According to DFT (r2SCAN), GdHg3 (P63/mmc) has a maximum atomic magnetic moment μ_max of 7.20 μB, a magnetisation μ0M of 0.00 T, an absolute DOS spin polarization at EF of 0.00 % and a lowest energy among non-FM spin configurations, referenced to FM of -13 meV per magnetic atom.

At the an independent-particle absorption spectrum (r²SCAN, shifted to HSE06's gap) level, Y2TiWO8 (C2) (gap: HSE06, wavelength: 589, thickness: 500) shows a calculated optical absorption edge minus bandgap of 0.36 eV, a real part of the complex refractive index at 589 nm of 2.17 and a refractive-index anisotropy at 589 nm of 0.126.

At the DFT (r2SCAN) level, the (20-21) surface of V4GaC2 (P63/mmc) shows a vacuum work function of 4.3 eV.

At the DFT (r2SCAN) level, Bi6Zn2Ru8O27 (C2) shows an E_f of -1.2 eV per atom.

At the DFT (r2SCAN) level, MgGa2GeN4 (Pmn2_1) shows a net magnetic moment μ of 0.0 Bohr magnetons per atom.

According to DFT (r2SCAN), MgAu2In2 (P-3m1) has a cell volume per atom of 21 Å³ per atom.

At the DFT (r2SCAN) level, Ta2Cr2C3 (C2/m) shows a modulus of rigidity (G) of 156 GPa and a tensile modulus of 379 GPa.

At the vdW-DF-cx level, Sb2S (C2/m) shows a cell volume per atom of 29 Å³ per atom.

According to DFT (r2SCAN), monoclinic Ca2Nb2O7 has a mean linear thermal expansion coefficient at room temperature within the full quasi-harmonic approximation (r2SCAN) of 10.9 10⁻⁶/K and a proportion of the positive part of the thermal expansion coefficient α at room temperature cancelled by phonons with Grüneisen parameter γ < 0, from the r2SCAN functional of 0.00 %.

According to DFT (r2SCAN), a (1 2 1) slab of Fe6GeB2 (Immm) has a surface formation energy of 2.0 J/m^2.

At the DFT (r2SCAN) level, Ba2Ru3O10 (C2/m) shows a bulk modulus B of 115 GPa.

At the DFT (r2SCAN) level, a (1 1 1) slab of Cs2LiTlF6 (Fm-3m) shows a surface formation energy of 0.2 J/m^2.

According to DFT (r2SCAN), Sr2ZnTeO6 (C2/m) has a cell volume per atom of 13 Å³ per atom.

At the the RPA on a second structure type (on r²SCAN's orbitals) level, TiMoC2 (R-3m) shows a RPA relative energy of the chalcopyrite phase of 653 meV per atom and a magnitude of the RPA energy difference from the chalcopyrite phase of 653 meV per atom.

According to r²SCAN+rVV10, Bi2Po3 (R-3m) has a modulus of rigidity (G) of 19 GPa and a tensile modulus of 49 GPa.

According to r²SCAN+U, LiCr2Mo3O12 (P-1) has an E_f of -2.1 eV per atom.

At the DFT (r2SCAN) level, Ti3Al (P63/mmc) shows a bulk modulus B of 121 GPa. In the lab, it shows a bulk modulus of 113 GPa.

According to DFT (r2SCAN), LiCa3RuO6 (R-3c) has an E_f of -2.5 eV per atom.

At the DFT (r2SCAN) level, the (211) surface of Ti6PtGa (Pm-3) shows a vacuum work function of 3.7 eV.

According to HSE06, with r²SCAN's spin-orbit correction, ScIn3Se6 (R3) has a calculated bandgap of the PV cell absorber of 1.17 eV.

According to HSE06+D3, Zn2TeS (P-4m2) has a net magnetic moment μ of 0.0 Bohr magnetons per atom.

At the DFT (r2SCAN) level, TiCoPt (P4/nmm) shows a cell volume per atom of 14 Å³ per atom.

According to DFT (r2SCAN), AlB2-type TiB2 (P6/mmm) has a mass per unit volume of 4.52 g/cm³, a ΔE vs. competing phases of -258 meV per atom, a cohesion energy of 6.80 eV per atom and an electronic DOS g(EF) of 0.12 per eV per atom. When it is measured, the density is 4.51 g/cm³ and the cohesive energy is 1860 kJ/mol, or 6.426 eV per atom.

According to DFT (r2SCAN), Y4ZnSe3 (I4/mmm) has an E_f of -1.6 eV per atom.

At the r²SCAN+rVV10 level, Na4Sn3S8 (C2/c) shows a bulk modulus B of 33 GPa.

At the r²SCAN+U level, Na8Ti5O14 (P-1) shows a modulus of rigidity (G) of 49 GPa and a tensile modulus of 123 GPa.

According to DFT (LDA), a (1 1 1) slab of A15 Mo3Ir has a vacuum work function of 4.6 eV.

At the DFT (r2SCAN) level, a (10-10) slab of SrIr2P2 (P3_221) (remark: may be polar) shows a surface formation energy of 1.3 J/m^2.

According to r²SCAN+rVV10, kesterite-type Cu2ZnSiSe4 has a modulus of rigidity (G) of 31.6 GPa and a tensile modulus of 83 GPa.

At the r²SCAN+rVV10 level, Cs3Li2Cl5 (Imm2) shows a modulus of rigidity (G) of 11 GPa and a tensile modulus of 29 GPa.

At the r²SCAN+DMFT at 600 K with a fixed double counting, paramagnetic level, 1T-VS2 (P-3m1) shows a gap in the paramagnetic DMFT spectral function of 0.0 eV, a m*/m_band (DMFT) of 1.42 and a DMFT instantaneous local magnetic moment of 1.804 μB.

At the AFQMC on cohesion (with the RPA's size correction) level, Li4ScF7 (F-43m) shows an AFQMC atomization energy per atom of 4.94 eV per atom and a relative correlation contribution to the cohesive energy of 24 %.